First-principles data

1. elpasolite Cs2AgBiBr6, at 4 GPa: r²SCAN atomic volume 32.5 A^3/atom
2. monoclinic CdHgZnSe3 (cadmium mercury zinc selenide) (space group Cm): r²SCAN atomic volume 26.9 A^3/atom
3. rock-salt BaSe: AM05 atomic volume 35.7 A^3/atom; vs expt.: volume = 35.94 Å³/atom (diffraction)
4. trigonal Cs1 O8 S2 Sc1 (space group P-3m1): r²SCAN atomic volume 17.1 A^3/atom
5. tetragonal I1 Te1 Y1 (space group P4/nmm): GGA-PBEsol atomic volume 30.4 A^3/atom
6. orthorhombic Bi1 O3 Sb1 (space group Pna2_1), -1.5% uniaxial strain along [100]: GGA-PBEsol atomic volume 17.0 A^3/atom
7. orthorhombic ordered CsCl0.2I0.8 (space group Immm): GGA-PBEsol atomic volume 52.6 A^3/atom
8. tetragonal LaCoP (lanthanum cobalt phosphide) (space group I4_1md), +1.6% biaxial strain in the (001) plane: PET-OMat-S (machine-learned potential) atomic volume 19.2 A^3/atom
9. hexagonal intermetallic BaAuSn (space group P-6m2): r²SCAN atomic volume 31.4 A^3/atom
10. ThCr2Si2-type LaCo2P2, at 6 GPa: r²SCAN atomic volume 15.2 A^3/atom
11. monoclinic In1 Na3 O8 P2 (space group C2/m): GGA-PBEsol atomic volume 11.9 A^3/atom; vs expt.: In1 Na3 O8 P2 (P21/m): volume = 11.85 Å³/atom (diffraction)
12. MgZnS2 (space group P3m1), +2% uniaxial strain along [1-100]: PBEsol+U atomic volume 20.7 A^3/atom